Computed values

| compound | space group | system | experimental value | functional | remark | result |
|---|---|---|---|---|---|---|
| ordered InP0.5As0.5 | No. 156 | - | - | PET-MAD-S 1.6 (machine-learned potential) | - | lowest q = 0 optical phonon frequency ν_opt (minus sign if imaginary) 40.62 cm-1 |
| MoSSe | - | isolated sheet | - | GFN1-xTB (tight binding) | - | lowest q = 0 optical phonon frequency ν_opt (minus sign if imaginary) 102.0 cm-1 |
| SnS | - | isolated sheet, uniaxial strain of +1.6% parallel to the shortest primitive vector | - | LDA | - | lowest q = 0 optical phonon frequency ν_opt (minus sign if imaginary) 45.96 cm-1 |
| Ga2STe2 | No. 160 | - | - | LDA | - | lowest q = 0 optical phonon frequency ν_opt (minus sign if imaginary) 15.32 cm-1 |
| ordered W0.5Mo0.5S2 | - | isolated sheet | - | rev-vdW-DF2 | - | lowest q = 0 optical phonon frequency ν_opt (minus sign if imaginary) 143.9 cm-1 |
| ordered In0.5Al0.5P | No. 115 | - | In0.5Al0.5P (alloy, F-43m): refractive index 2.9251 (film, at 1735.21 nm, spectroscopic ellipsometry at 1.735 µm) | PBE | - | lowest q = 0 optical phonon frequency ν_opt (minus sign if imaginary) 99.92 cm-1; mean high-frequency relative permittivity 9.447; long-wavelength index of refraction (isotropic average) 3.074 |
| Ga2AlAs3 | No. 44 | +0.8% biaxial strain parallel to (001) | - | GFN1-xTB (tight binding) | - | lowest q = 0 optical phonon frequency ν_opt (minus sign if imaginary) 61.60 cm-1 |
| In2PSb | R-3m | - | - | PBEsol | - | lowest q = 0 optical phonon frequency ν_opt (minus sign if imaginary) 78.74 cm-1 |
| ordered Ge0.125Si0.875 | No. 115 | - | - | LDA | - | lowest q = 0 optical phonon frequency ν_opt (minus sign if imaginary) 98.17 cm-1 |
| Ca2ZnBi2 | No. 72 | - | - | PBE+D3(BJ) | - | lowest q = 0 optical phonon frequency ν_opt (minus sign if imaginary) 45.04 cm-1 |
| ordered Si0.5Sn0.5 | No. 51 | ε_[010] = -3%, uniaxial | - | GFN1-xTB (tight binding) | - | lowest q = 0 optical phonon frequency ν_opt (minus sign if imaginary) 10.17 cm-1 |
| Co2PCl | No. 156 | - | - | PET-OMat-S (machine-learned potential) | - | lowest q = 0 optical phonon frequency ν_opt (minus sign if imaginary) 48.09 cm-1 |
| TiFe3 | No. 123 | - | - | PBE | doubtful | lowest q = 0 optical phonon frequency ν_opt (minus sign if imaginary) 178.2 cm-1 |
| BSb | - | isolated sheet, under an in-plane biaxial strain of +1% | - | PBEsol | - | lowest q = 0 optical phonon frequency ν_opt (minus sign if imaginary) 112.1 cm-1 |
| SnO2 | P42/nmc | - | SnO2 (P42/mnm): electronic permittivity 4.05 (average over crystal directions); SnO2 (rutile, P42/mnm): refractive index 2.006 | PBE | doubtful | lowest q = 0 optical phonon frequency ν_opt (minus sign if imaginary) 35.25 cm-1; mean high-frequency relative permittivity 6.117; long-wavelength index of refraction (isotropic average) 2.473 |
| InN | - | -1.5% biaxial strain parallel to (0001) | - | MACE-MPA-0 (machine-learned potential) | - | lowest q = 0 optical phonon frequency ν_opt (minus sign if imaginary) 88.48 cm-1 |
| Cd5SSe3Te | Imm2 | - | - | PET-OMat-S (machine-learned potential) | - | lowest q = 0 optical phonon frequency ν_opt (minus sign if imaginary) 30.16 cm-1 |
| Nb2TiN3 | P2/m | - | - | PET-OMat-S (machine-learned potential) | - | lowest q = 0 optical phonon frequency ν_opt (minus sign if imaginary) -174.9 cm-1 |
| ordered Hg0.25Zn0.75Te | No. 8 | - | - | MACE-MPA-0 (machine-learned potential) | - | lowest q = 0 optical phonon frequency ν_opt (minus sign if imaginary) 29.31 cm-1 |
| C15 ZrV2 | Fd-3m | +1.2% biaxial strain in the (001) plane | - | MACE-MPA-0 (machine-learned potential) | - | lowest q = 0 optical phonon frequency ν_opt (minus sign if imaginary) -46.62 cm-1 |
| ordered MnHf0.5Ti0.5O3 | No. 146 | - | - | SevenNet-l3i5 (machine-learned potential) | - | lowest q = 0 optical phonon frequency ν_opt (minus sign if imaginary) 129.9 cm-1 |
| wurtzite InAs | P63mc | - | - | GFN1-xTB (tight binding) | - | lowest q = 0 optical phonon frequency ν_opt (minus sign if imaginary) 14.82 cm-1 |
| Sr2PH | No. 156 | - | - | PET-OMat-S (machine-learned potential) | - | lowest q = 0 optical phonon frequency ν_opt (minus sign if imaginary) 95.09 cm-1 |
| Ag2VNbO6 | No. 225 | - | - | PBEsol | - | lowest q = 0 optical phonon frequency ν_opt (minus sign if imaginary) -325.3 cm-1 |